{"compound": "Al2Fe5Si(116)", "space_group": "I4/mmm, #139", "method": "r2SCAN meta-GGA", "surface energy [J/m²]": 2.00}
{"compound": "SnZn2GeP4", "space_group": "I-4, #82", "method": "strained cells' stresses (r²SCAN)", "longitudinal elastic modulus (AMSET input) [GPa]": 143}
{"compound": "Ga3In2As3S3", "space_group": "Pmm2, #25", "method": "an optimally tuned hybrid (PBE-based)", "optimally tuned αSR [%]": 30.3, "WF spread Ω for the orbital used to tune the hybrid [Å²]": 2.01}
{"compound": "MoYB4(211)", "space_group": "Pbam, #55", "method": "r²SCAN+rVV10", "work function Φ [eV]": 4.08}
{"compound": "VLuO3", "space_group": "Pnma, #62", "method": "r²SCAN+U", "theoretical Kane energy at the minimum direct band gap [eV]": 0.04, "theoretical offset of the absorption edge above Eg [eV]": 0.09, "birefringence (λ = 589 nm)": 0.340, "real part of the complex refractive index at 589 nm": 1.96}
{"compound": "VIn2O5", "space_group": "Pnma, #62", "method": "r2SCAN meta-GGA", "remark": "the magnetic order is undecided", "highest magnetic moment on any atom [Bohr magnetons]": 0.77, "net magnetization [T]": 0.12, "ferromagnetic stabilization energy relative to the lowest competing magnetic order [meV per magnetic atom]": 4}
{"compound": "NiAs-type MnSe", "space_group": "P63/mmc", "method": "r2SCAN meta-GGA", "volume [A^3/atom]": 19.7, "observed": "MnSe (P63mc): volume 24.70 Å³/atom (diffraction)"}
{"compound": "W5Ta3", "space_group": "Im-3m, #229", "method": "r2SCAN meta-GGA", "average interband ε2 from 800 to 2500 nm": 27.2, "spectrally averaged (700–1350 nm) volume-normalised absorption of a small nanosphere in water [μm² per μm³]": 4.5, "spectrally averaged (400–700 nm) volume-normalised absorption of a small nanosphere in water [μm² per μm³]": 12.9}